Simulation summary

rSCAN predicts that a Hg substitutional on Ag (HgAg) in chalcopyrite AgAlTe2 (25% Hg) has a computed largest Eg near the Fermi energy of 0.895 eV and a computed HOMO-LUMO energy gap ΔEHL of 0.000 eV. As measured, undoped AgAlTe2 (chalcopyrite, I-42d) has a band gap of 2.27 eV (300 K).

DFT (PBE) gives B2CSe (R3m, no. 160) a computed largest Eg near the Fermi energy of 0.558 eV and a computed HOMO-LUMO energy gap ΔEHL of 0.558 eV.

PBEsol0 predicts that a neutral vacancy on the Te sublattice (VTe) (3-fold site) in Sb2STe2 (R3m, no. 160) (35-atom cell) has a computed largest Eg near the Fermi energy of 0.728 eV and a computed HOMO-LUMO energy gap ΔEHL of 0.728 eV.

DFT (PBEsol) gives Si a computed largest Eg near the Fermi energy of 0.469 eV and a computed HOMO-LUMO energy gap ΔEHL of 0.469 eV. In the lab, Si (Fd-3m) shows a band gap of 1.11 eV (diamond, 298 K).

mBJ gives InP a computed largest Eg near the Fermi energy of 1.749 eV and a computed HOMO-LUMO energy gap ΔEHL of 1.749 eV. Experimentally, it has a band gap of 1.35 eV (sphalerite, at Γ).

HSE06 hybrid DFT predicts that an O substitutional on N (ON) (next to 3 Si and 1 Zn) in ZnSiN2 (P3m1, no. 156) (1 in 18) (remark: doubtful: the moment doesn't fit the electron count, so bands are partly filled on this k-mesh) has a computed largest Eg near the Fermi energy of 1.065 eV, a computed HOMO-LUMO energy gap ΔEHL of 0.000 eV, a total magnetic moment per cell of 0.500 Bohr magnetons and a largest on-site spin moment of 0.013 Bohr magnetons.

HSE06@PBE gives neutral interstitial Mg (Mg(i)) in MgCd3S4 (Amm2, no. 38) (32-atom cell) a computed largest Eg near the Fermi energy of 1.580 eV and a computed HOMO-LUMO energy gap ΔEHL of 0.661 eV.

DFT (PBE) gives a neutral vacancy on the Ca sublattice (VCa) in CaLaAlO4 (I4mm, no. 107) (35-atom cell) (remark: doubtful: the moment doesn't fit the electron count, so bands are partly filled on this k-mesh) a computed largest Eg near the Fermi energy of 3.269 eV and a computed HOMO-LUMO energy gap ΔEHL of 0.000 eV.

DFT-LDA gives Bi2FeAlO6 (R3, no. 146) (remark: not the ground state) a computed largest Eg near the Fermi energy of 0.872 eV and a computed HOMO-LUMO energy gap ΔEHL of 0.872 eV.

HSE06@PBE predicts that a Cl substitutional on O (ClO) in KBe2BO3F2 (R32, no. 155) (1 in 12) has a computed largest Eg near the Fermi energy of 3.834 eV, a computed HOMO-LUMO energy gap ΔEHL of 2.827 eV, a total magnetic moment per cell of 1 Bohr magnetons and a largest on-site spin moment of 0.118 Bohr magnetons. Measurements on undoped KBe2BO3F2 (R32) find an optical gap of 8.45 eV (UV absorption edge).

DFT (PBEsol) gives MgAgAs-type HfNiSn a computed largest Eg near the Fermi energy of 0.375 eV and a computed HOMO-LUMO energy gap ΔEHL of 0.375 eV. When HfNiSn (F-43m) is measured, the band gap is 0.22 eV (half-Heusler, approximate, undoped).

HSE06 hybrid DFT predicts that a sheet of Pt4SSe7 has a computed largest Eg near the Fermi energy of 2.050 eV and a computed HOMO-LUMO energy gap ΔEHL of 2.050 eV.

HSE06@PBE gives a neutral S-on-Se antisite (site 2 of 2) in SnSSe (P3m1) (24-atom cell) a computed largest Eg near the Fermi energy of 1.050 eV and a computed HOMO-LUMO energy gap ΔEHL of 1.050 eV. Experimentally, SnSSe (alloy, P-3m1) has a band gap of 1.59 eV (nanostructure, diffuse reflectance).

mBJ gives a Pb substitutional on Y (PbY) in YGaN2 (P-4m2, no. 115) (1 in 8) a computed largest Eg near the Fermi energy of 1.815 eV and a computed HOMO-LUMO energy gap ΔEHL of 0.000 eV.

DFT (PBE) predicts that α-GeTe (R3m) has a computed largest Eg near the Fermi energy of 0.553 eV and a computed HOMO-LUMO energy gap ΔEHL of 0.553 eV. Experiment gives GeTe (R3m) an optical gap of 0.8 eV (crystalline, approximate absorption edge, probably Burstein-shifted above the true gap).

DFT (PBE) gives a Ca substitutional on Rb (CaRb) in RbBr (Immm, no. 71) (under +3% of biaxial strain in the (110) plane, 1 in 16) a computed largest Eg near the Fermi energy of 3.875 eV and a computed HOMO-LUMO energy gap ΔEHL of 0.000 eV. As measured, undoped RbBr (NaCl structure, Fm-3m) has a band gap of 7.2 eV.